WC-type molybdenum monophosphide, biaxial ε∥ = -1%, (10-10) plane by r2SCAN → density of states within about 0.2 eV of the Fermi energy 0.374 states/eV per atom, ⟨vF⟩ 6.400 10⁵ m/s, strain energy per atom 4.621 meV per atom, mean in-plane stress σ∥ (positive = tensile) -4.992 GPa
monoclinic Br2Cl2MnZn (space group C2/m, no. 12) by r2SCAN → largest local magnetic moment (spin contribution) 4.472 μB
Tl3RuF6 (space group Fm-3m) by SevenNet-l3i5 (machine-learned potential) → elastic constant C11 68.96 GPa, elastic constant C12 8.02 GPa, elastic constant C44 -22.36 GPa
cubic CSn7 (space group P-43m, no. 215), biaxial ε∥ = -4.5%, (001) plane by r2SCAN → density of states within about 0.2 eV of the Fermi energy 0.280 states/eV per atom, strain energy per atom 25.90 meV per atom, mean in-plane stress σ∥ (positive = tensile) -3.251 GPa
Cr3Ir (space group Pm-3n) by PET-OMAD-S (machine-learned potential) → volume 12.1 Å3/atom; vs experimental value: volume 12.85 Å³/atom (diffraction)
titanium(IV) oxide-II, biaxial ε∥ = -3%, (010) plane by Buckingham (force field) → strain energy per atom 21.48 meV per atom, mean in-plane stress σ∥ (positive = tensile) -11.62 GPa
Cs2PbGeI6 (space group Fm-3m) by PBEsol → average electron effective mass 0.12 m₀
tetragonal LiOH (anhydrous lithium hydroxide) (space group P4/nmm, no. 129), biaxial ε∥ = +1%, (001) plane by r2SCAN → calculated Eg (direct) 4.889 eV
orthorhombic AsB2Ga2N3 (space group Pmm2, no. 25) by GW (G0W0 from PBE) → calculated Eg (direct) 2.187 eV
LaSbIn2O6 (space group R32) by MACE-MPA-0 (machine-learned potential) → wavenumber of the lowest-lying optical phonon at the Brillouin zone centre (negative if imaginary) -169.7 1/cm
monoclinic AlCu2GaO4 (space group C2/m, no. 12) by r2SCAN → calculated Eg (direct) 1.922 eV
Pb2HfZrO6 (space group Fm-3m), on the lattice of Pb2HfTiO6 by PBEsol → average electron effective mass 0.25 m₀
rock-salt AgBr (space group Fm-3m) by PBEsol → volume 22.9 Å3/atom; vs experimental value: volume 24.04 Å³/atom (diffraction)
cubic NaSn3 (space group Pm-3m, no. 221), under uniaxial strain of -1.2% in the [001] direction by r2SCAN → volume 26.0 Å3/atom
monoclinic Co4CuRu (space group C2/m, no. 12), under uniaxial strain of +2.4% in the [100] direction by PBE → d_max from Ru to its first coordination shell 2.579 Å, average Poisson strain -0.514 %
trigonal Au2Cu (space group P-3m1, no. 164), biaxial ε∥ = +0.75%, (0001) plane by PBE+D3(BJ) → density of states within about 0.2 eV of the Fermi energy 0.290 states/eV per atom, ⟨vF⟩ 11.18 10⁵ m/s, strain energy per atom 1.299 meV per atom, mean in-plane stress σ∥ (positive = tensile) 1.620 GPa
tetragonal Na3NbO8 (space group I-42m, no. 121) by PW91 → calculated Eg (direct) 2.767 eV
tetragonal NbO6Sr2Zr (space group P4/mmm, no. 123) by PBE → density of states within about 0.2 eV of the Fermi energy 0.230 states/eV per atom, Voigt–Reuss–Hill shear modulus 83.63 GPa, Young's modulus (Voigt–Reuss–Hill average) 214.1 GPa, elastic constant C11 329.7 GPa, elastic constant C12 77.36 GPa, elastic constant C13 81.51 GPa
wurtzite ZnSe (space group P63mc) by WC → calculated VBM–CBM gap 1.41 eV; vs experimental value: band gap 2.8 eV (wurtzite, 0 K, direct)
trigonal Al2AsP (space group P3m1, no. 156), at the lattice parameters of Ga2PAs by PBE → wavenumber of the lowest-lying optical phonon at the Brillouin zone centre (negative if imaginary) 62.94 1/cm, average high-frequency dielectric constant 8.833, static refractive index n(0) averaged over directions 2.972
bcc Fe (space group Im-3m) by LDA → density of states within about 0.2 eV of the Fermi energy 0.945 states/eV per atom, ⟨vF⟩ 4.291 10⁵ m/s, near-EF spin polarization 40.02 %, Voigt–Reuss–Hill shear modulus 117.5 GPa, Young's modulus (Voigt–Reuss–Hill average) 305.8 GPa, elastic constant C11 367.2 GPa; vs experimental value: shear modulus 82 GPa (α, 293 K), Young's modulus 207 GPa (ingot iron), C11 241 GPa (α, 298 K)
CsTlCl3 (space group Fm-3m) by r2SCAN → cell parameter a 11.16 Å, ρ 4.240 g/cc, mean distance to the closest neighbouring atom 2.912 Å, minimum distance from Cl to its nearest neighbors 2.606 Å, d_max from Cl to its first coordination shell 2.974 Å
monoclinic Hf5N8Nb3 (space group P2/m, no. 10) by PBEsol → calculated VBM–CBM gap 0.00 eV
triclinic O12Sb3Sr5 (space group P-1, no. 2), under uniaxial strain of -1.6% in the [010] direction by PBE → cell parameter a 5.936 Å, b 5.892 Å, unit-cell parameter c 8.419 Å, ρ 5.614 g/cc, mean distance to the closest neighbouring atom 2.142 Å, minimum distance from Sr to its nearest neighbors 2.378 Å
orthorhombic Ge3Si7Sn4 (space group Imm2, no. 44) by r2SCAN → cell parameter a 4.078 Å, b 4.110 Å, unit-cell parameter c 40.89 Å, ρ 4.309 g/cc, mean distance to the closest neighbouring atom 2.475 Å, minimum distance from Ge to its nearest neighbors 2.441 Å
CdI2-type hafnium(IV) sulfide, [1-100]–[11-20] shear strain: +3.38% by HSE06 → calculated Eg (direct) 2.610 eV
rhombohedral F2LuSe2Y (space group R-3m, no. 166) by PBEsol → volume 20.1 Å3/atom
orthorhombic CrN3NbZr (space group Imm2, no. 44) by PBEsol → ρ 7.441 g/cc, mean distance to the closest neighbouring atom 2.119 Å, cell parameter a 3.075 Å, b 4.397 Å, unit-cell parameter c 9.182 Å, average distance from the Zr site to its 6 nearest neighbors 2.216 Å
monoclinic HfS4Ti (space group P2/m, no. 10), at p = 4 GPa by PBE+D3(BJ) → d_max from Ti to its first coordination shell 2.416 Å, relative change in volume ΔV/V0 -7.615 %
orthorhombic Ta2O5 (ditantalum pentoxide) (space group Cmmm, no. 65), at p = 2.5 GPa by PBEsol → d_max from O to its first coordination shell 2.187 Å, relative change in volume ΔV/V0 -1.058 %
orthorhombic Cd2SSe (space group I212121, no. 24), biaxial ε∥ = +1%, (001) plane by r2SCAN → cell parameter a 6.071 Å, b 6.071 Å, unit-cell parameter c 23.66 Å, ρ 5.117 g/cc, mean distance to the closest neighbouring atom 2.580 Å, minimum distance from S to its nearest neighbors 2.555 Å
tetragonal O5RuW (space group P4/mmm, no. 123) by r2SCAN → net magnetization 0.31 Bohr magnetons per atom